Calculated properties

formula & symmetry & case & functional & remark & result & experiment \\
\hline
copper rhenium chloride Cu₂ReCl₆ & P3̄, no. 147 & (011̄2) surface plane & r2SCAN+rVV10 & - & surface energy σ 0.21 J m-2 & - \\
ZrV2S5 & C2/m & - & r2SCAN+rVV10 & - & calculated bandgap energy 0.10 eV & - \\
Nb4B & Pmmn & - & DFT (r2SCAN) & - & calculated bandgap energy 0.00 eV & - \\
KTiTe2 & P2/c & double counting: fixed, bands: r2scan, kelvin: 600 & r2SCAN+DMFT at 600 K with a fixed double counting, paramagnetic & - & PM-state E_gap (DMFT) 0.0 eV; largest long-time local moment (z component, paramagnetic DMFT) 0.83 μB; largest instantaneous local magnetic moment along one axis from DMFT 1.63 μB & - \\
NiZnAsBr & P3m1 & - & r2SCAN+rVV10 & - & E_f -0.51 eV/atom & - \\
LuFeAl₂ intermetallic & Cmcm, no. 63 & double counting: fixed, bands: pbesol, kelvin: 600 & PBEsol+DMFT at 600 K with a fixed double counting, paramagnetic & - & PM-state E_gap (DMFT) 0.0 eV; DMFT mass renormalization 1.73; Sommerfeld coefficient γ per formula unit from DMFT 19.8 mJ/(mol K²); largest long-time local moment (z component, paramagnetic DMFT) 0.91 μB; largest instantaneous local magnetic moment along one axis from DMFT 1.92 μB & - \\
calcium lanthanum nickel nitride Ca₂La₄Ni₃N₆ & Immm, no. 71 & - & DFT (r2SCAN) & the magnetic order is undecided & largest local moment 0.53 μB; J_s 0.00 T; spin polarization ratio at the Fermi energy (absolute value) 0.00 %; lowest energy among non-FM spin configurations, referenced to FM -2.4 meV per magnetic atom & - \\
Cu3HgMnSbO6 & P1 & start: r²SCAN+U & G₀W₀@r2SCAN+U & - & energy separation between spin-up and spin-down conduction band minima from single-shot GW on r2SCAN+U 0.00 eV; VBM spin splitting from G0W0 with an r2SCAN+U starting point 0.00 eV & - \\
copper hafnium oxide Cu₂HfO₃ & P1̄, no. 2 & - & DFT (r2SCAN) & - & average volume per atom 12.0 Å³ per atom & - \\
Co₃Cu₅ intermetallic & R3̄m, no. 166 & (011̄8) surface plane & DFT-PBEsol & - & vacuum work function 5.02 eV & - \\
ScPdBe₂ intermetallic & Fm3̄m, no. 225 & (1 1 0) surface plane & DFT (r2SCAN) & - & surface energy σ 1.73 J m-2 & - \\
indium iridium oxide InIrO & P4̄m2, no. 115 & - & DFT (r2SCAN) & - & ρ 13.14 g/cc; energy relative to the most stable decomposition products 264 meV atom⁻¹; cohesive energy E_c 4.93 eV/atom; DOS at the Fermi level 0.33 per eV per atom & - \\
chalcopyrite ZnGeP2 & I-42d & - & r2SCAN+rVV10 & - & magnetic moment 0.00 μB/atom & - \\
Cu3NiO5 & C2/c & - & r2SCAN+U & - & magnetic moment 0.11 μB/atom & - \\
praseodymium nickel germanide PrNiGe₃ & Cmmm, no. 65 & - & DFT (r2SCAN) & - & average volume per atom 18.9 Å³ per atom & - \\
Co₄NiIr₅ intermetallic & P2/m, no. 10 & - & DFT (r2SCAN) & - & average volume per atom 12.8 Å³ per atom & - \\
strontium carbide (SrC₂) & C2/m, no. 12 & - & DFT (r2SCAN) & - & ρ 3.23 g/cc; cohesive energy E_c 5.81 eV/atom & SrC2 (tetragonal, I4/mmm): density = 3.2 g/cm³ \\
MgMn2Te3 & Cmc21 & - & r2SCAN+rVV10 & - & largest local moment 4.36 μB; J_s 0.00 T; lowest energy among non-FM spin configurations, referenced to FM -68 meV per magnetic atom & - \\
KBiSe2 & P63/mmc & - & r2SCAN+rVV10 & - & E_f -0.92 eV/atom & - \\
Lu₂Fe₄GeSiC₂ & Amm2, no. 38 & element: C, hole: whole & r2SCAN, with a whole hole & - & full-core-hole (FCH) C 1s photoabsorption cross section at the lowest-energy peak 1.921 Mb & - \\
potassium mercury phosphide KHgP & P6₃/mmc, no. 194 & - & r2SCAN+rVV10 & - & E_f -0.39 eV/atom & - \\
cadmium diarsenide (CdAs₂) & I4₁22, no. 98 & - & hybrid DFT (HSE06) & - & energy release (−ΔE) on reactive uptake of O₂ 4.09 eV per molecule; relative mass taken up as O₂ in the first step 24.4 % & - \\
lanthanum bismuth oxide LaBi₃O₆ & Cm, no. 8 & - & r2SCAN+rVV10 & - & ρ 8.08 g/cc; energy relative to the most stable decomposition products 15 meV atom⁻¹; cohesive energy E_c 4.86 eV/atom & - \\
NbFe₂Rh₃ intermetallic & P6̄2m, no. 189 & - & DFT (r2SCAN) & - & average volume per atom 13.9 Å³ per atom & - \\
indium vanadate (InVO₄) & Pnma, no. 62 & - & r2SCANh & - & average volume per atom 12.2 Å³ per atom & InVO4 (Cmcm): volume = 13.53 Å³/atom (diffraction) \\
iron cobalt nickel silicide Fe₄Co₃NiSi₁₆ & P4/mmm, no. 123 & - & DFT (r2SCAN) & - & magnetic moment 0.00 μB/atom & - \\
lithium titanium silicide Li₆TiSi & Pmmn, no. 59 & - & DFT (r2SCAN) & - & ρ 1.27 g/cc; energy relative to the most stable decomposition products 50 meV atom⁻¹; cohesive energy E_c 2.52 eV/atom; DOS at the Fermi level 0.43 per eV per atom & - \\
Rb₄Ba₆Ni₅Ir₅O₃₀ & P3̄m1, no. 164 & (011̄2) surface plane & DFT (r2SCAN) & - & vacuum work function 4.45 eV & - \\
Cu₃PdSbSe₅ & P2₁/m, no. 11 & - & HSE06+D3 & - & average volume per atom 20.6 Å³ per atom & - \\
Ti₄CO₂ & C2/m, no. 12 & - & r2SCAN+rVV10 & - & average volume per atom 10.9 Å³ per atom & - \\
TaO2(NO3) & P21/c & - & r2SCAN+rVV10 & - & ρ 5.74 g/cc; energy relative to the most stable decomposition products 0 meV atom⁻¹; cohesive energy E_c 5.58 eV/atom & - \\
C₁₂H₈N₄S₂ & P2₁/c, no. 14 & (0 1 1) surface plane & r2SCAN+rVV10 & - & surface energy σ 0.12 J m-2 & - \\